| Formula | Symmetry | System | Functional | Remark | Result | experiment |
|---|---|---|---|---|---|---|
| KSnF3 (potassium trifluorostannate(II)) | Pm-3m | - | PET-OMat-S (machine-learned potential) | - | B0 43 GPa | - |
| Ga2B2N3P | Pmm2 | at 2 GPa | rev-vdW-DF2 | - | atomic volume 12.5 Å3/atom | - |
| SnGe2S3 | Cm | - | PET-OMAD-S (machine-learned potential) | doubtful: it relaxed to a cell whose proportions differ from the given one's by over 8% | enthalpy of formation -0.33 eV/atom | - |
| InBPAs | Pmm2 | - | DFT-PBEsol | - | lowest optical-branch frequency at the BZ center (negative for an imaginary mode) 77.59 cm⁻¹ | - |
| 3C-SiC | F-43m | - | DFT-r2SCAN | - | relative permittivity εr (electronic contribution, averaged over directions) 6.522; directionally averaged long-wavelength refractive index 2.554; refractive index difference ne − no 0.000 | electronic permittivity 6.48 (zincblende), refractive index 2.7 (3C, at 500 nm); SiC (6-layer polytype, P63mc): size of the birefringence 0.043 (at 589 nm, Thibault's sodium-light value) |
| Ni6InAs | P4/mmm | +2.4% biaxial strain in the (100) plane, other dimensions held | DFT-PBEsol | - | mean nearest-neighbour (NN) spacing 2.520 Å; shortest In–neighbor distance in the first coordination shell 2.586 Å; maximum first-shell In–neighbour separation r_max 2.686 Å | - |
| CoCuSi2 | Pmn21 | biaxially strained by -2.25% in the (100) plane | DFT-PBE | - | atomic volume 12.3 Å3/atom | - |
| B2 iron rhodium | Pm-3m | biaxially strained by -3% in the (001) plane | DFT-PBEsol | - | atomic volume 12.8 Å3/atom | unstrained FeRh (Pm-3m): volume 13.41 Å³/atom (diffraction) |
| Mg2ScAsO2 | I4/mmm | at 4 GPa | DFT-PBEsol | - | N(E) within ~0.2 eV of EF 0.019 states/eV per atom | - |
| Sn2LaTaO6 | C2/m | - | DFT-PBEsol | - | lattice constant a 9.855 Å; unit cell dimension b 5.692 Å; unit-cell parameter c 6.527 Å; mass per unit volume 7.078 g/cm^3; mean nearest-neighbour (NN) spacing 2.080 Å; cell angle beta (conventional cell) 123.1 deg | - |
| Sn3C2Ge | P63mc | biaxially strained by -1.5% in the (0001) plane | revTPSS | - | atomic volume 19.5 Å3/atom | - |
| stannite copper cadmium tin sulfide | - | - | DFT-PBEsol | - | lowest optical-branch frequency at the BZ center (negative for an imaginary mode) 59.83 cm⁻¹ | - |